GaBAs2 [R3m], +1.5% [0001] uniaxial strain by GGA-PBEsol -> energy relative to the unstrained cell 2.543 meV/atom, uniaxial stress, positive in tension 3.078 GPa
nitratine (NaNO3) [R-3c] by PBE+D3 (remark: doubtful) -> hole mass (harmonic mean over directions) 6.983 m_e
InAl3P4 [P-43m] by GGA-PBE -> energy of mixing from InP and AlP in the F-43m structure 12.83 meV/atom
GaAl2N3 [P-3m1] by GGA-PBEsol -> computed smallest direct gap 3.994 eV [measured: GaAl2N3 (alloy, P63mc): band gap = 4.87 eV (film, optical transmittance and reflectance)]
AuCs [Pm-3m] by GGA-PBEsol -> computed band gap 0.77 eV [measured: optical gap = 2.6 eV (optical absorption)]
ZrGeC2 [R3m] by LDA (remark: doubtful: it includes the strain energy of another functional's geometry) -> formation energy 0.30 eV per atom
CuPt [I41/amd] by PET-OMAD-S (machine-learned potential) -> volume 13.4 Å³ per atom
PtHfSi [F-43m] by PET-OMat-S (machine-learned potential) (remark: without LO-TO splitting) -> highest zone-center phonon frequency 258 cm⁻¹